Simulation summary

With SevenNet-0 (machine-learned potential), we obtain for AlSnTi4 [P-6m2] a bulk modulus of 112 GPa.
Calculations on C12H8N2O4 [P-1] with r²SCAN+D3(BJ) yield a bulk modulus of 28 GPa.
With r2SCAN meta-GGA, we obtain for Co4PtCu [P-6] a bulk modulus of 212 GPa.
Calculations on Br5Cs2Sc [P4/mmm] with PET-OMAD-S (machine-learned potential) yield a bulk modulus of 11 GPa.
Calculations on Ge2Pt2Ru5Si2 [P3m1] with PET-OMat-S (machine-learned potential) yield a bulk modulus of 190 GPa.
Calculations on Sc4SiTe3 [Pm-3m] with r2SCAN meta-GGA yield a bulk modulus of 72 GPa.
Calculations on HgSnZn2Te4 [C2/m] with MACE-MPA-0 (machine-learned potential) yield a bulk modulus of 40 GPa.
Calculations on Br6GeSr [Fm-3m] with r2SCAN meta-GGA yield a bulk modulus of 20 GPa.
Calculations on N3Zr4 [C2/m] with r2SCAN meta-GGA yield a bulk modulus of 210 GPa.
With DFT (PBEsol), we obtain for F6Na2U [P321] a bulk modulus of 53 GPa.
With MACE-MPA-0 (machine-learned potential), we obtain for Ca2LaNbO6 [C2/m] a bulk modulus of 123 GPa.
Calculations on Ti6VCrMn8 [I4/mmm] with PET-OMat-S (machine-learned potential) yield a bulk modulus of 158 GPa.
Calculations on Ag3AuZn [C2/c] with PET-OMat-S (machine-learned potential) yield a bulk modulus of 94 GPa.
Calculations on In2Ru [P4/mmm] with r2SCAN meta-GGA yield a bulk modulus of 116 GPa.
With MACE-MPA-0 (machine-learned potential), we obtain for Al2CoFe4 [R-3m] a bulk modulus of 151 GPa.
With r2SCAN meta-GGA, we obtain for MoO6Sc2 [I-42m] (in the unit cell of Lu2MoO6) a bulk modulus of 92 GPa.
With r2SCAN meta-GGA, we obtain for AuBiCs2 [Cmcm] a bulk modulus of 13 GPa.
Calculations on AgCu5 [P-62m] with r2SCAN meta-GGA yield a bulk modulus of 145 GPa.
Calculations on Se2Sr [C2/c] with PET-OMAD-S (machine-learned potential) yield a bulk modulus of 36 GPa.
Calculations on Al2TlZr [P4/mmm] with vdW-DF2 yield a bulk modulus of 64 GPa.
With MACE-MPA-0 (machine-learned potential), we obtain for In2PbFeCl6 [R-3] a bulk modulus of 26 GPa.
With DFT (PBEsol), we obtain for yttrium(III) chloride (YCl3) [P63/m] a bulk modulus of 39 GPa.
With r2SCAN meta-GGA, we obtain for BaNiGe2 [Cmcm] a bulk modulus of 69 GPa.
Calculations on F6NiRb [R-3m] with SevenNet-l3i5 (machine-learned potential) yield a bulk modulus of 32 GPa.
With PET-OMAD-S (machine-learned potential), we obtain for AuIn5Sc [P4/mmm] a bulk modulus of 65 GPa.
With PET-MAD-S 1.6 (machine-learned potential), we obtain for AsGe2Mg2P3 [C2] a bulk modulus of 63 GPa.
With DFT (PBEsol), we obtain for Pb4Cd2Se5Te [P-3m1] a bulk modulus of 57 GPa.
Calculations on GeMn2W [P4/mmm] with DFT-LDA yield a bulk modulus of 285 GPa.
With SevenNet-0 (machine-learned potential), we obtain for Ti2TaRu [Ama2] a bulk modulus of 185 GPa.
Experiment gives VSi2 (P6222) a bulk modulus of 167.2 GPa (single crystal, Hill average of measured single-crystal elastic constants). With r2SCAN meta-GGA, we obtain for VSi2 [I4/mmm] a bulk modulus of 186 GPa.
With MACE-MPA-0 (machine-learned potential), we obtain for FeNTi2 [R-3m] (remark: doubtful: it relaxed to a cell whose proportions differ from the given one's by over 8%) a bulk modulus of 154 GPa.
With rVV10, we obtain for CdFe2Ti [P4/mmm] (remark: doubtful) a bulk modulus of 138 GPa.